Computed values

## Na2H4TeO6 in C2/c
r2SCAN+rVV10 shifted to the HSE06 gap results
refractive index at 589 nm (along b): 1.63
refractive index at 589 nm (at 20° from a): 1.64
refractive index at 589 nm (at 15° from c): 1.67

## ZrK2TeS2 in #63
r2SCAN+rVV10 shifted to the HSE06 gap results
refractive index at 589 nm (along a): 2.38
refractive index at 589 nm (along b): 2.72
refractive index at 589 nm (along c): 2.64

## Mg2P2Se6 in #148
r2SCAN+rVV10 shifted to the HSE06 gap results
refractive index at 589 nm (across c): 2.81
refractive index at 589 nm (along c): 2.40

## LaBiTe in Pnma
r2SCAN shifted to the HSE06 gap + spin-orbit coupling results
refractive index at 589 nm (along a): 4.59
refractive index at 589 nm (along b): 3.59
refractive index at 589 nm (along c): 4.12

## In2TlNaBr8 in #155
r2SCAN+rVV10 shifted to the HSE06 gap results
refractive index at 589 nm (across c): 1.95
refractive index at 589 nm (along c): 1.93

## AcCeNa2Se4 in #10
r2SCAN+rVV10 shifted to the HSE06 gap results
refractive index at 589 nm (perpendicular to the bc plane): 2.14
refractive index at 589 nm (along b): 2.24
refractive index at 589 nm (along c): 2.25

## C7H8N2S in P21/c
r2SCAN+rVV10 shifted to the HSE06 gap results
refractive index at 589 nm (along b): 1.79
refractive index at 589 nm (at 4° from a): 1.86
refractive index at 589 nm (nearly perpendicular to the ab plane): 2.00

## W3MoTe2Se6 in P-6m2
r2SCAN shifted to the HSE06 gap + spin-orbit coupling results
refractive index at 589 nm (across c): 4.65
refractive index at 589 nm (along c): 3.49

## C11H10O2 in #4
r2SCAN+rVV10 shifted to the HSE06 gap results
refractive index at 589 nm (at 39° from c): 1.88
refractive index at 589 nm (along b): 1.88
refractive index at 589 nm (at 32° from a): 2.04

## CaKGeCl5 in #15
r2SCAN+rVV10 shifted to the HSE06 gap results
refractive index at 589 nm (at 17° from c): 1.78
refractive index at 589 nm (along b): 1.79
refractive index at 589 nm (at 41° from a): 1.86

## Pb2Bi2Se5 in P-3m1
r2SCAN shifted to the HSE06 gap + spin-orbit coupling results
refractive index at 589 nm (across c): 5.00
refractive index at 589 nm (along c): 5.23

## Mn15O28 in #2
r2SCAN+U shifted to the HSE06 gap results
refractive index at 589 nm (at 46° from a): 2.70
refractive index at 589 nm (at 45° from c): 3.01
refractive index at 589 nm (at 45° from b): 3.28

## monoclinic thallium gallium sulfide in #15
r2SCAN+rVV10 shifted to the HSE06 gap results
refractive index at 589 nm (along a): 2.68
refractive index at 589 nm (along b): 2.68
refractive index at 589 nm (perpendicular to the ab plane): 2.80
experiment: refractive index 2.55 (at 1100 nm, in the basal plane, 300 K, reflection and transmission)

## C12H15ClO3S in #5
r2SCAN+rVV10 shifted to the HSE06 gap results
refractive index at 589 nm (at 31° from c): 1.62
refractive index at 589 nm (along b): 1.74
refractive index at 589 nm (at 35° from a): 1.86

## CdCl2-type cobalt(II) chloride
r2SCAN+U+rVV10 shifted to the HSE06 gap results
refractive index at 589 nm (across c): 1.94
refractive index at 589 nm (along c): 1.87
experiment: refractive index 1.51 (at 630 nm)

## NpLi2Cs3Br9 in #164
r2SCAN+rVV10 shifted to the HSE06 gap results
refractive index at 589 nm (across c): 1.88
refractive index at 589 nm (along c): 1.90

## HfRb2IBr5 in #107
r2SCAN shifted to the HSE06 gap + spin-orbit coupling results
refractive index at 589 nm (across c): 1.96
refractive index at 589 nm (along c): 2.00

## Tl2CsF3 in #26
r2SCAN+rVV10 shifted to the HSE06 gap results
refractive index at 589 nm (along a): 2.07
refractive index at 589 nm (along b): 2.00
refractive index at 589 nm (along c): 1.99

## PuNaBr4 in #12
r2SCAN+rVV10 shifted to the HSE06 gap results
refractive index at 589 nm (at 16° from a): 1.74
refractive index at 589 nm (along b): 1.80
refractive index at 589 nm (at 26° from c): 1.82

## Co2RbCs3Cl8 in #164
r2SCAN+U+rVV10 shifted to the HSE06 gap results
refractive index at 589 nm (across c): 1.62
refractive index at 589 nm (along c): 1.66

## NdAlO3 (neodymium aluminate) in #167
r2SCAN shifted to the HSE06 gap results
refractive index at 589 nm (across c): 2.03
refractive index at 589 nm (along c): 2.00

## C2H8Mn2N2Se2 in #61
r2SCAN+rVV10 shifted to the HSE06 gap results
refractive index at 589 nm (along a): 2.06
refractive index at 589 nm (along b): 1.96
refractive index at 589 nm (along c): 2.05

## CuZnO5As in #58
r2SCAN shifted to the HSE06 gap results
refractive index at 589 nm (along a): 3.23
refractive index at 589 nm (along b): 2.25
refractive index at 589 nm (along c): 2.70

## Tm2LaRb3S6 in #12
r2SCAN+rVV10 shifted to the HSE06 gap results
refractive index at 589 nm (perpendicular to the ab plane): 2.16
refractive index at 589 nm (along b): 2.27
refractive index at 589 nm (along a): 2.27